PBEsol run on Ti3Te2Se (R32) finished: volume = 19.1 Å³/atom
PBEsol run on ZnSiN2 (R-3m) finished: volume = 8.6 Å³/atom
MACE-MPA-0 (machine-learned potential) run on CaCo2Si2 (I4/mmm) finished: volume = 15.1 Å³/atom
MACE-MPA-0+D3(BJ) (machine-learned potential) run on Li2CdSnS4 (I-42m), +3% biaxial strain in the (001) plane finished: volume = 22.2 Å³/atom [measured: unstrained Li2CdSnS4 (Pmn21): volume 22.48 Å³/atom (296 K, diffraction)]
HSEsol run on Ni2AgSn (P6_3/mmc) finished: volume = 14.7 Å³/atom
SG4 run on TiNiCuSi2 (I-4m2) finished: volume = 12.9 Å³/atom
LDA run on InAlPAs (Pmm2), -1.2% biaxial strain in the (010) plane finished: volume = 23.0 Å³/atom
r2SCAN+SOC run on In2GaTe2Se (P-3m1), +1.5% biaxial strain in the (11-20) plane finished: volume = 27.3 Å³/atom